First-principles data

Compound, Space group, Case, Theory, Remark, Result, measured
Ti5C3P2, R-3m, "neutral missing Ti atom (site 1 of 3), vs. pure elements, 40 atoms/cell", GGA-PBEsol, -, formation energy 7.98 eV, -
Al2PBi, I-42d, "O substituting for P, 1 in 8", r²SCAN, -, substitution energy -0.85 eV, -
ordered Al2Zr0.5Ti0.5O5, Amm2, "neutral missing Al atom (site 2 of 2), 48 atoms/cell", mBEEF, -, net spin moment of the cell 3.001 μB; largest spin moment on one atom 0.688 μB, -
Ba2TiRuO6, I4/mmm, "neutral O interstitial, 30-atom cell, from the pure elements", r²SCAN, -, formation energy 2.24 eV, -
Mn3Fe4, I4mm, -, MEAM (force field), -, shear modulus (Hill average) 41.93 GPa; Young's modulus (Hill average) 115.4 GPa; elastic constant C11 237.2 GPa; elastic constant C12 89.96 GPa; elastic constant C13 140.4 GPa; elastic constant C33 184.1 GPa, -
gamma-Ni2SiO4, -, "Rh-for-Ni substitution, 1 out of 16", r²SCAN+rVV10, "doubtful: the run may have ended in a false, metastable or unconverged electronic or spin state", net spin moment of the cell 31 μB, -
Mg3Pb4Se7, C2/m, -, GGA-PBEsol, -, theoretical widest gap near the Fermi level 0.652 eV; theoretical gap between filled and empty levels 0.652 eV, -
InAl5PAs5, P3m1, "neutral missing In atom, 48 atoms/cell", r²SCAN, -, mean outward shift of the defect site's first shell of neighbours -0.272 Å; largest shift of a host atom 0.407 Å, -
ordered BeHg0.5Zn1.5S3, C2, -, sX-LDA, -, theoretical smallest direct gap 2.809 eV, -
CaMn2Bi2, P-3m1, -, HSE, -, theoretical widest gap near the Fermi level 0.989 eV; theoretical gap between filled and empty levels 0.989 eV; largest spin moment on one atom 4.639 μB, "ordered moment = 3.85 μB (trigonal CaAl2Si2-type, for Mn, neutron diffraction)"
Ir3Co4, I4/mmm, -, r²SCAN, -, density of states within about 0.4 eV of the Fermi level 1.063 states/eV per atom; spin polarisation near the Fermi level -43.85 %; largest spin moment on one atom 2.112 μB, -
BaSnZnSb2, Cc, "neutral Sn-on-Zn antisite, vs. pure elements, 30 atoms/cell", optB88-vdW, doubtful: it includes the strain energy of another functional's geometry, formation energy 0.83 eV, -
post-perovskite MgGeO3, -, "Y-for-Mg substitution, 1 out of 6", HSE, -, theoretical widest gap near the Fermi level 3.902 eV; theoretical gap between filled and empty levels 0.000 eV, "undoped MgGeO3 (Pbca): optical gap = 5.68 eV (polycrystal, 295 K, diffuse reflectance)"
Ca4Cu3AgCo2O4S4, C222, -, GGA-PBEsol, -, density of states within about 0.4 eV of the Fermi level 0.404 states/eV per atom; spin polarisation near the Fermi level -74.18 %; energy of mixing from Ca2Cu2CoO2S2 and Ca2Ag2CoO2S2 in the I4/mmm structure 15.59 meV/atom, -
Mo2RhNi, I4/mmm, "(100) surface, 3.7 Å film", rMS-RPBEl, -, work function 4.24 eV, -
VInSbF6, P3, -, TASK, -, largest spin moment on one atom 2.777 μB, -
Ti3In, Pm-3m, "neutral Ti-on-In antisite, supercell size: 32 atoms, chemical potential limit: In-rich", PET-OMat-S (machine-learned potential), -, formation energy 0.76 eV, -
LaAl3O6, C2/c, "(001)-oriented surface, slab thickness = 10.9 Å", HSE, -, ionization energy 6.89 eV, -
VRu3, Pm-3m, "(111)-oriented surface, slab thickness = 8.7 Å", HSE, doubtful: it includes the strain energy of another functional's geometry, surface energy 2.29 J/m², -
Zr3Te, P4/mmm, "(110) surface, 10.5 Å film", SCAN+rVV10, -, theoretical band gap 0.00 eV, -
BaAuBiSe3, P21/m, "(010) surface, 6.4 Å film", GGA-PBEsol, "doubtful: the cells may differ in a second way, such as a distortion that only some of them made, so their differences needn't come from the stated change", ionization energy 4.38 eV, -
CaCo2Si2, -, "film, in (100) orientation,, thickness: approx. 10 Å", HSE, -, density of states within about 0.2 eV of the Fermi level 0.332 states/eV per atom, -
Ba2TbNbO6, I4/m, "(100)-oriented surface, slab thickness = 11.9 Å", MACE-MPA-0 (machine-learned potential), -, surface energy 0.94 J/m², -
KAg2SbSe4, I-42m, -, GGA-PBEsol, without LO-TO splitting, highest zone-center phonon 240 cm⁻¹, -
CaPtAuAl2, P4/nmm, -, optB88-vdW, -, theoretical band gap 0.00 eV, -
Zr2CuAs4, P-4m2, "neutral interstitial Kr atom, 28 atoms/cell", r²SCAN+rVV10+SOC, -, density of states within about 0.4 eV of the Fermi level 0.265 states/eV per atom, -
Mg2Fe3Sn, R-3m, "Cd substituting for Mg, 1 in 8", r²SCAN, -, density of states within about 0.4 eV of the Fermi level 0.698 states/eV per atom; spin polarisation near the Fermi level -52.01 %; net spin moment of the cell 28.47 μB; largest spin moment on one atom 2.629 μB, -
TaSe2, -, "neutral Ta-on-Se antisite in a sheet, 36 atoms/cell", r²SCAN+D3(BJ), doubtful, work function 5.48 eV, -
HfGeO4, P4/nbm, "Ti-for-Hf substitution, 1 out of 8", r²SCAN, -, lattice constant a 5.083 Å; lattice constant c 4.679 Å; mean distance from the doped site to its 8 nearest neighbours 2.130 Å; change in volume per atom -1.117 %, -
Ta4MoSSe9, Cm, "As-for-Se substitution (site 9 of 9), 1 out of 27", OFR2, doubtful: it includes the strain energy of another functional's geometry, substitution energy 1.47 eV, -
Hf6ReW2Pt3, Cmmm, -, HSE, -, formation energy -0.67 eV per atom, -
MgPd3Au3, P63/m, "(10-10)-oriented surface, slab thickness = 12.8 Å", r²SCAN, -, work function 4.74 eV, -